Calculated properties

Crystal  Symmetry  System  Theory  Remark  Result  measured
ordered SrZnIn0.5Ga2.5  C2, no. 5  -  DFT (PBEsol)  -  bulk modulus B 55 GPa  -
(110) MgRhCuSn surface  F-43m, no. 216  4.4 Å film  r2SCAN+SOC  -  theoretical energy gap 0.0 eV  -
ZrCo3Si2  P6/mmm, no. 191  Sn at the Si position, 1 in 12  DFT (PBEsol)  -  ΔE_sub 2.7 eV  -
Mg2RhAl3  R-3m, no. 166  Ir at the Rh position, 12.5% Ir  r2SCAN meta-GGA  -  cell parameter a 5.272 Å; c 12.44 Å; mean distance between the dopant and its 6 nearest neighbours 2.576 Å; ΔV_atom/V_atom -0.039 %  -
TeAsCl  -  O substituting for Cl in a sheet, 1 in 12  HSE06 hybrid DFT  -  theoretical largest gap near EF 1.995 eV; highest spin magnetic moment among all atomic sites 0.212 μB  -
aluminium tetraoxycarbide (Al4CO4)  Cmc2_1, no. 36  Cl at the C position, 1 in 4  HSE06 hybrid DFT  -  theoretical largest gap near EF 1.451 eV; theoretical occupied-unoccupied gap 1.364 eV; net spin magnetization integrated over the cell 1 μB; highest spin magnetic moment among all atomic sites 0.052 μB  -
(0001) Rh2In3 surface  P-3m1, no. 164  10.9 Å film  r2SCAN meta-GGA  -  D(E) averaged from about 0.2 eV below to about 0.2 eV above EF 0.525 states/eV per atom  -
pyrite-type ruthenium(IV) sulfide  Pa-3, no. 205  -  HSE06@PBE  -  theoretical Eg^dir 1.936 eV  smallest direct gap = 1.85 eV
Fe6Co  R-3m  neutral Fe vacancy (next to 8 Fe), 28-atom cell, Co-rich  MACE-MPA-0 (machine-learned potential)  -  defect formation energy 2.0 eV  -
(100) LaIrAl3 surface  I4mm, no. 107  6.4 Å film  vdW-DF-C09  -  theoretical energy gap 0.0 eV  -
TiTaWAl  -  (110) film, about 12 Å thick, with Ag for the outermost Al  r2SCAN meta-GGA  -  work function 4.7 eV  -
(100) SrCrNiP2 surface  I-4m2, no. 119  3.8 Å film  optB86b-vdW+SOC  -  D(E) averaged from about 0.2 eV below to about 0.2 eV above EF 0.503 states/eV per atom; highest spin magnetic moment among all atomic sites 2.276 μB; maximum absolute site-resolved orbital moment m_orb 0.021 μB  -
Be3SeS2  C2/m  -  sX-LDA  doubtful  conduction-band effective mass 0.49 m_e  -
Cd6SSe5  Cmmm  (100) surface, 8.4 Å film  r2SCAN meta-GGA  -  work function 5.2 eV  -
MnFe2PtNi4  Amm2, no. 38  -  HSE06 hybrid DFT  -  theoretical energy gap 0.0 eV  -
BaCa3Pd  I4mm, no. 107  neutral Ca-site vacancy (5-fold site), 25-atom cell, from the pure elements  HSE06 hybrid DFT  doubtful: it includes the strain energy of another functional's geometry  defect formation energy 0.8 eV  -
Co  P6/mmm  (0001) surface, 8.0 Å film  HSE06 hybrid DFT  doubtful: the cells may be in different spin or electronic states, so their differences needn't come from the stated change  work function 4.1 eV  Co (P63/mmc): work function = 5.2 eV (single crystal, (0001) face, angle-resolved photoemission)
2H-niobium(IV) selenide  -  -  r2SCAN+D3(BJ)  -  D(E) averaged from about 0.4 eV below to about 0.4 eV above EF 0.709 states/eV per atom  -
OsCl4  Cmmm  Bi substituting for Os, 1 in 6  r2SCANh  doubtful: the moment doesn't fit the electron count, so bands are partly filled on this k-mesh  theoretical largest gap near EF 0.911 eV; theoretical occupied-unoccupied gap 0.000 eV; net spin magnetization integrated over the cell 2 μB; highest spin magnetic moment among all atomic sites 1.290 μB  -
LaRhP  I41md  (110) surface, 5.8 Å film  optB88-vdW  -  work function 3.6 eV  -
HfTi3VN5  R3m, no. 160  -  r2SCAN meta-GGA  doubtful: a missing or small moment may come from starting with too little spin, or none  D(E) averaged from about 0.4 eV below to about 0.4 eV above EF 0.476 states/eV per atom  -
(010) Mn2SbVO6 surface  P2_1/c, no. 14  5.4 Å film  r2SCAN+rVV10  not the ground state  ionisation energy 6.0 eV  -
germanium (Ge)  -  substitutional Mo impurity, 1 in 54  HSE06 hybrid DFT  doubtful: the step to a band edge, which was taken from another method's bands, may not hold here  theoretical largest gap near EF 0.881 eV; theoretical occupied-unoccupied gap 0.881 eV  -
palmierite-type barium orthovanadate  -  As at the O position (5-fold site), 1 in 16  HSE06 hybrid DFT  -  theoretical largest gap near EF 1.552 eV; theoretical occupied-unoccupied gap 1.178 eV; net spin magnetization integrated over the cell 1 μB; highest spin magnetic moment among all atomic sites 0.396 μB  undoped Ba3V2O8 (R-3m): band gap = 3.8 eV (powder, diffuse reflectance)